* InSb3SeTe5 (Pm), sheet, 2 layers: PBE+D3(BJ) (remark: doubtful) E_vac − E_VBM 4.68 eV
* SnGe3I8 (R-3m), sheet, 2 layers: DFT (LDA) E_vac − E_VBM 5.72 eV
* (11-20)-oriented 9R-ZnS surface (R3m), 5.6 Å slab: DFT-PBE E_vac − E_VBM 6.25 eV [experiment: ZnS (phase not stated): ionisation energy = 7.5 eV (photothreshold)]
* wurtzite CdSe (P63mc), (10-10) surface, 14.9 Å film: DFT-PBEsol E_vac − E_VBM 5.67 eV [experiment: CdSe (P63mc): ionisation energy = 6.62 eV (photoemission)]
* (11-20)-oriented ZnSiN2 surface (P3m1), 7.7 Å slab: PBE0@PBE E_vac − E_VBM 6.61 eV
* (10-10)-oriented LiAgF2 surface (R-3m), 5.1 Å slab: revPBE+D3(BJ) E_vac − E_VBM 5.64 eV
* (010)-oriented Ga2Al2N3As surface (Cm), 5.1 Å slab: DFT-PBE E_vac − E_VBM 5.21 eV
* AsN (Cmc21), sheet, 3 layers: DFT (LDA) E_vac − E_VBM 4.99 eV
* (11-20)-oriented CdMgTe2 surface (P3m1), 9.3 Å slab: DFT-r2SCAN E_vac − E_VBM 5.96 eV
* PdPtCl4 (Pc), 2D slab, 1 monolayer: PBE+D3(BJ) (remark: doubtful) E_vac − E_VBM 6.31 eV
* SnSiS2Se2, 2D slab: DFT-r2SCAN (remark: doubtful) E_vac − E_VBM 6.32 eV
* (110)-oriented zinc-blende AlAs surface, 10.1 Å slab: DFT-HSE06 E_vac − E_VBM 5.80 eV [experiment: AlAs (F-43m): ionisation energy = 6 eV]